First-principles data

Calculations on Mn2FeTe3 (R-3c) (-3% biaxial strain in the (0001) plane) with PET-OMat-S (machine-learned potential) (remark: doubtful: it relaxed to a cell whose proportions differ from the given one's by over 8%) yield a volume of 21.0 Å³/atom.

Calculations on orthorhombic AlIn4P5 (Imm2) (P = 2 GPa) with HSE06@PBE yield a calculated smallest direct gap of 1.725 eV. As measured, Al0.2In0.8P (P63mc) has a band gap of 1.8 eV (nanostructure, 300 K, broad cathodoluminescence peak assigned to the shell).

Calculations on trigonal Ge7Pb (P3m1) with DFT-PBEsol yield a lowest optical phonon at the zone centre (negative if imaginary) of 28.81 cm⁻¹.

With DFT-PBEsol, we obtain for wurtzite SZn a volume of 19.3 Å³/atom. When it is measured, the volume is 19.81 Å³/atom (diffraction).

With PET-OMAD-S (machine-learned potential), we obtain for trigonal MgN2Si (P3m1) (remark: without LO-TO splitting) a highest zone-center phonon frequency of 1030 cm-1. As measured, MgN2Si (wurtzite-derived orthorhombic, Pna21) has a highest zone-centre phonon of 1026 cm⁻¹ (powder, Raman).

Calculations on cubic CoMnRuSi (F-43m) with DFT-PBEsol yield a volume of 11.7 Å³/atom.

Calculations on monoclinic O4Ru (C2/c) with DFT-r2SCAN (remark: doubtful) yield a hole mass (harmonic mean over directions) of 4.441 m_e.

With DFT-r2SCAN, we obtain for hexagonal Ag3Ni3Sn2 (P-6m2) a density of states within about 0.2 eV of the Fermi level of 0.583 states/eV per atom.

With DFT-r2SCAN, we obtain for tetragonal AsBaFHg (P4/nmm) a volume of 23.4 Å³/atom.

Calculations on orthorhombic SiTi (Cmmm) with rSCAN yield a density of states within about 0.2 eV of the Fermi level of 0.543 states/eV per atom.

Calculations on TaNbMo2P4 (P3m1) (+5.4% shear strain between [1-100] and [0001]) with DFT-PBE yield a mean distance to the nearest neighbour of 2.437 Å, a shortest distance from Mo to its first shell of neighbours of 2.400 Å and a longest distance from Mo to its first shell of neighbours of 2.551 Å.

Calculations on GaSb3SeTe5 (Imm2) (-1% uniaxial strain along [010]) with DFT-PBEsol (remark: doubtful) yield a density of states within about 0.2 eV of the Fermi level of 0.467 states/eV per atom.